First-principles data

MACE-MPA-0 (machine-learned potential) run on Mn3CoIr2Ge6 (space group #65) finished: volume per atom = 15.6 A^3/atom
DFT (PBEsol) run on In2AlGa3Sb2As4 (space group C2) finished: volume per atom = 26.5 A^3/atom
MACE-MPA-0 (machine-learned potential) run on Mg3BeO4 (space group #8) finished: volume per atom = 10.9 A^3/atom
PBEsol+D3 run on CsK3Na4Se4 (space group #215) finished: volume per atom = 32.9 A^3/atom
PET-OMAD-S (machine-learned potential) run on elemental magnesium (space group #166) finished: volume per atom = 22.4 A^3/atom [experiment: Mg (P63/mmc): volume 23.79 Å³/atom (diffraction)]
SevenNet-0 (machine-learned potential) run on GeSiN2O (space group #9) finished: volume per atom = 13.2 A^3/atom
SevenNet-l3i5 (machine-learned potential) run on Be2Zn6S6TeSe (space group #6) finished: volume per atom = 20.4 A^3/atom
DFT (PBE) run on B2 CoFe (space group Pm-3m) finished: volume per atom = 11.6 A^3/atom [experiment: volume 11.66 Å³/atom (diffraction)]
DFT (PBEsol) run on Ni2Al5 (space group #12) finished: volume per atom = 13.8 A^3/atom
DFT-LDA run on LaYNb2O8 (space group #5) finished: volume per atom = 12.4 A^3/atom
optB88-vdW run on t-hafnium(IV) oxide finished: volume per atom = 11.3 A^3/atom [experiment: HfO2 (P21/c): volume 11.53 Å³/atom (diffraction)]
PET-MAD-S 1.6 (machine-learned potential) run on Al5GaP3As3 (space group #8) finished: volume per atom = 21.7 A^3/atom
DFT-LDA run on YScAl2O6 (space group #146) finished: volume per atom = 10.2 A^3/atom
DFT (PBEsol) run on rock salt yttrium monoantimonide (space group #225) finished: volume per atom = 28.6 A^3/atom [experiment: volume 29.28 Å³/atom (diffraction)]
DFT (PBEsol) run on Ca3Ag3P2As (space group #189) finished: volume per atom = 19.7 A^3/atom
PET-OMat-S (machine-learned potential) run on sinoite (disilicon dinitride oxide) finished: volume per atom = 12.2 A^3/atom [experiment: volume 11.70 Å³/atom (diffraction)]